Calculated properties

| crystal | symmetry | method | result | experimental value |
|---|---|---|---|---|
| MnWO4 | P2/c | DFT-PBE | largest atomic moment 3.96 μB; magnetisation 0.00 T; lead of parallel spins over the best other order -37 meV per magnetic atom | ordered moment = 4.6 μB (for Mn, at a low temperature, by neutron powder diffraction, on a polycrystal) |
| CaNb₃O₆ | Immm | DFT-PBEsol | volume 12.0 Å³/atom | - |
| claudetite I (As₂O₃) | - | r2SCAN+rVV10 | bulk modulus 22 GPa | bulk modulus = 21 GPa (synchrotron powder diffraction in helium to 30 GPa) |
| Lu₂Sc₅Cr₃N₁₀ | C2 | HSE06+D3 | formation energy -1.75 eV/atom | - |
| Tl₂ZnF₄ | I4/mmm | hybrid DFT (HSE06) | net magnetic moment 0.00 μB/atom | - |
| K₄Ra₂SnAs₄ | Cc | DFT (r2SCAN) | density 4.25 g/cm³; energy above competing phases -36 meV/atom; cohesive energy 2.73 eV/atom | - |
| TaW₃ | P4/mmm | DFT-PBE | formation energy -0.09 eV/atom | - |
| pyrite-type SiAs2 | Pa-3 | DFT (r2SCAN) | density 5.32 g/cm³; energy above competing phases 146 meV/atom; cohesive energy 3.44 eV/atom; states at Fermi level 0.15 per eV per atom | SiAs2 (Pbam): density = 4.3 g/cm³ |